DFT results

Nb3YO6 in P-62m by HSE → calculated direct band gap 2.28 eV, density ρ 6.10 g/cm3
cubic indium arsenide in F-43m by HSE06+D3 → calculated direct band gap 0.60 eV, density ρ 5.76 g/cm3 [experiment: band gap = 0.36 eV (zinc blende), density = 5.66 g/cm³ (300 K)]
Ge3Te5S in Cc by HSE → calculated direct band gap 1.48 eV
Zn3SiO5 in P21 by r²SCAN → calculated direct band gap 2.59 eV
BaAs2O6 in P63/mcm by HSE → calculated direct band gap 5.88 eV, density ρ 5.28 g/cm3, decomposition energy (negative if stable) -49 meV atom⁻¹
Ge2MoN4 in P63/mmc by r²SCAN → calculated direct band gap 1.77 eV
Ga2BaSi2As2 in R-3m by HSE → calculated direct band gap 0.68 eV
scandium(III) sulfide (Sc2S3) in Immm by HSE → calculated direct band gap 2.70 eV [experiment: Sc2S3 (Fddd): band gap = 2.78 eV]
Ni3GeO8 in R-3m by HSE → calculated direct band gap 2.91 eV
antimony phosphide (SbP) in Pnma by HSE → calculated direct band gap 0.60 eV
Al2Ni2CuCs5O10 in P1 by HSE → calculated direct band gap 3.09 eV, calculated Eg^SOC 3.09 eV, density ρ 4.15 g/cm3, decomposition energy (negative if stable) 32 meV atom⁻¹
Al2MgSiAs4 in I-42m by HSE → calculated direct band gap 1.99 eV
In2AlSb3 in I-4m2 by HSEsol → calculated direct band gap 0.99 eV, calculated Eg^SOC 0.74 eV, density ρ 5.36 g/cm3, decomposition energy (negative if stable) 8 meV atom⁻¹
CuNbMo2Se6 in Cmc21 by HSE → calculated direct band gap 1.10 eV, density ρ 6.71 g/cm3, decomposition energy (negative if stable) 5 meV atom⁻¹
fluorite-type barium bromide by HSE → calculated direct band gap 5.91 eV
rutile-type beryllium fluoride in P42/mnm by r²SCAN → calculated direct band gap 10.24 eV
CdTlRbSe3 in C2 by HSE → calculated direct band gap 1.63 eV
germanium disulfide (GeS2) in P42/nmc by HSE → calculated direct band gap 2.46 eV, calculated Eg^SOC 2.27 eV [experiment: GeS2 (phase not stated): band gap = 3.4 eV]
ruthenium monosilicide (RuSi) in F-43m by HSE06+D3 → calculated direct band gap 0.63 eV, calculated Eg^SOC 0.49 eV, density ρ 6.19 g/cm3, decomposition energy (negative if stable) 1146 meV atom⁻¹ [experiment: RuSi (P213): band gap = 0.31 eV (activated resistivity), band gap = 0.26 eV (electrical transport); RuSi (cubic): density = 8.246 g/cm³]
MnLa2BaSeS4 in I4/mcm by HSE → calculated direct band gap 2.08 eV
BeAg2GeS4 in I-4 by HSE → calculated direct band gap 2.70 eV, density ρ 4.45 g/cm3, decomposition energy (negative if stable) -2 meV atom⁻¹
AcAs in Fm-3m by HSE → calculated direct band gap 0.71 eV, calculated Eg^SOC 0.27 eV, density ρ 7.55 g/cm3
Al5InSb6 in Cm by HSE → calculated direct band gap 1.19 eV
SnSr3Se2S2 in P4mm by r²SCAN+rVV10 → calculated direct band gap 0.66 eV
lanthanum titanium oxynitride (LaTiO2N) in I212121 by HSE → calculated direct band gap 2.32 eV, calculated Eg^SOC 2.28 eV
GaLiSi2As4 in I-42m by HSE → calculated direct band gap 1.20 eV, density ρ 4.19 g/cm3, decomposition energy (negative if stable) 58 meV atom⁻¹
TaAsO6Te in P21 by r²SCAN+rVV10 → calculated direct band gap 3.74 eV
sinoite (disilicon dinitride oxide) by HSE → calculated direct band gap 6.61 eV
CsB2PO6 in C2/c by HSE → calculated direct band gap 7.14 eV, calculated Eg^SOC 7.05 eV
K2OsO4 in Amm2 by HSE → calculated direct band gap 2.56 eV
antimony pentoxide (Sb2O5) in C2/c by HSE → calculated direct band gap 2.32 eV, calculated Eg^SOC 2.29 eV [experiment: Sb2O5 (phase not stated): band gap = 3.0 eV (anodic passive film on the metal)]
MoTiMgO6 in P3 by r²SCANh → calculated direct band gap 4.17 eV, calculated Eg^SOC 4.12 eV, density ρ 4.45 g/cm3, decomposition energy (negative if stable) 83 meV atom⁻¹